DFT results

We ran HSE06 on Ta3O6N (space group No. 8) and found that its calculated minimum vertical gap between the valence and conduction bands is 2.74 eV, its mass density is 7.88 g/cm³ and its signed distance to the hull of all other phases (positive above) is 14 meV/atom.

We ran HSE06 on Ge4Se (space group No. 71) and found that its calculated minimum vertical gap between the valence and conduction bands is 0.37 eV, its mass density is 4.85 g/cm³ and its signed distance to the hull of all other phases (positive above) is 29 meV/atom.

When LaTaO4 (space group No. 61) is calculated with r2SCANh, the calculated minimum vertical gap between the valence and conduction bands is 4.13 eV, the calculated band gap with SOC is 4.12 eV, the mass density is 7.70 g/cm³ and the signed distance to the hull of all other phases (positive above) is 19 meV/atom.

When LaHoTi2O5S2 (space group No. 107) is calculated with r2SCANh (remark: 4f levels left out), the calculated minimum vertical gap between the valence and conduction bands is 1.74 eV and the calculated band gap with SOC is 1.66 eV.

We ran r2SCAN+U on Bi2MnO4 (space group No. 130) and found that its calculated minimum vertical gap between the valence and conduction bands is 1.58 eV and its calculated band gap with SOC is 1.30 eV.

When orthorhombic Lu2W3O12 is calculated with r2SCANh, the calculated minimum vertical gap between the valence and conduction bands is 6.10 eV, the mass density is 5.29 g/cm³ and the signed distance to the hull of all other phases (positive above) is -8 meV/atom.

When ZnAl2S4 (space group No. 82) is calculated with HSE06, the calculated minimum vertical gap between the valence and conduction bands is 4.34 eV.

When Tl2AgBrCl2 (space group No. 1) is calculated with r2SCAN, the calculated minimum vertical gap between the valence and conduction bands is 3.27 eV.

When ZnRuS4 (space group No. 14) is calculated with HSE06, the calculated minimum vertical gap between the valence and conduction bands is 1.38 eV, the calculated band gap with SOC is 1.38 eV, the mass density is 5.09 g/cm³ and the signed distance to the hull of all other phases (positive above) is 130 meV/atom.

We ran r2SCAN on SiP (space group No. 87) and found that its calculated minimum vertical gap between the valence and conduction bands is 1.33 eV. Measurements on SiP (Cmc21) find a band gap of 1.71 eV.

When BaAgP3 (space group P212121) is calculated with HSE06, the calculated minimum vertical gap between the valence and conduction bands is 1.59 eV.

We ran HSE06 on AlIrTeO6 (space group No. 113) and found that its calculated minimum vertical gap between the valence and conduction bands is 1.42 eV and its mass density is 7.93 g/cm³.

When Hg3S2O7 (space group No. 5) is calculated with HSE06, the calculated minimum vertical gap between the valence and conduction bands is 2.94 eV and the calculated band gap with SOC is 2.96 eV.

When SnGe2O6 (space group No. 162) is calculated with HSE06, the calculated minimum vertical gap between the valence and conduction bands is 3.57 eV, the mass density is 6.60 g/cm³ and the signed distance to the hull of all other phases (positive above) is 22 meV/atom.

We ran HSE06 on Ag2InAlTe4 (space group No. 82) and found that its calculated minimum vertical gap between the valence and conduction bands is 1.47 eV.

We ran HSE06 on Li2Nb4O11 (space group R3c) and found that its calculated minimum vertical gap between the valence and conduction bands is 4.56 eV, its calculated band gap with SOC is 4.28 eV, its mass density is 4.59 g/cm³ and its signed distance to the hull of all other phases (positive above) is 42 meV/atom.